Compound & Space group & Functional & Volume per atom [A^3/atom] & measured \\
\hline
CsCl-type CoFe & - & HISS & 11.8 & volume = 11.66 Å³/atom (diffraction) \\
Ag$_{2}$BeGeO$_{4}$ & I-4, no. 82 & DFT-r2SCAN & 11.8 & - \\
MgIrZn & Amm2 & BLYP & 15.6 & - \\
YCuP$_2$ & I$\bar{4}$m2, No. 119 & TM & 17.1 & YCuP2 (Cmme): volume = 17.13 Å³/atom (diffraction) \\